compound; symmetry; system; theory; remark; electron affinity [eV]; expt.
(111) cubic cesium hexaiodozirconate surface; -; d_slab = 6.7 Å; DFT (PBE); -; 3.61; -
(100) Ga3PAs2 surface; Imm2; d_slab = 7.9 Å; HSE06@PBE; -; 3.75; -
HfSTe; -; two-dimensional (2D) nanosheet; HSE06 hybrid DFT; -; 4.53; -
(110) zinc-blende boron nitride surface; -; d_slab = 9.0 Å; revTPSS; -; 4.30; BN (cubic, F-43m): electron affinity = -0.3 eV
GeTe; -; (11-20) film, about 13 Å thick, with Pb for the outermost Ge; DFT (PBE); -; 3.65; -
(100) Ca4AsSbO surface; I4mm; d_slab = 9.1 Å; DFT (PBE); -; 2.40; -
(0001) InGaO3 surface; R-3; d_slab = 9.4 Å; DFT (PBEsol); -; 4.57; -
(11-20) Si9C surface; R3m; d_slab = 3.7 Å; r2SCAN meta-GGA; -; 4.58; -
InAlO3; R3c; (11-20) surface, 5.2 Å film; HSE06@PBE; -; 4.52; -
hafnium(IV) oxide (HfO2); -; (100) slab, t ≈ 12 Å, outermost O atoms replaced with S; DFT (PBEsol); -; 5.06; -
MgSn3O4; I4mm; two-dimensional (2D) nanosheet, 2 monolayers; PBE+D3(BJ); doubtful; 2.55; -
(110) zinc-blende boron monophosphide surface; -; d_slab = 9.6 Å; HSE06 hybrid DFT; -; 4.75; -
stannic sulfide (SnS2); -; two-dimensional (2D) nanosheet; PBE+D3; -; 5.45; -
orthorhombic germanium(II) sulfide; -; two-dimensional (2D) nanosheet, 1-layer; HSE06@PBE; -; 3.02; GeS (Pnma): electron affinity = 4.11 eV (photoemission ionisation energy minus band gap)
(010) SrCaSn surface; Pnma; d_slab = 10.3 Å; HSE06@PBE; -; 2.52; -
(11-20) MgZnSSe surface; R3m; d_slab = 6.0 Å; DFT (PBE); -; 3.52; -
(100) O'3-sodium nickel dioxide surface; -; d_slab = 7.5 Å; r2SCAN meta-GGA; -; 5.56; -
GdLaO3; P3m1; (11-20) surface, 3.8 Å film; DFT (PBEsol); -; 1.59; -
(11-20) CSi3 surface; P3m1; d_slab = 6.8 Å; DFT (PBE); -; 4.50; -
(11-20) Ge3Si surface; P3m1; 7.9 Å thick hydrogen-passivated film; DFT-LDA; -; 3.01; -
gallium monosulfide (GaS); R3m; two-dimensional (2D) nanosheet, 1-layer; PBE+D3(BJ); -; 3.69; -
(11-20) wurtzite aluminium antimonide surface; -; d_slab = 6.5 Å; rSCAN; -; 4.53; AlSb (zincblende, F-43m): electron affinity = 3.65 eV
(110) Sn2S3Se surface; Imm2; d_slab = 5.2 Å; DFT (PBEsol); -; 4.68; -
HfSSe; P-3m1; two-dimensional (2D) nanosheet, 3 monolayers; PBE+D3(BJ); -; 5.09; -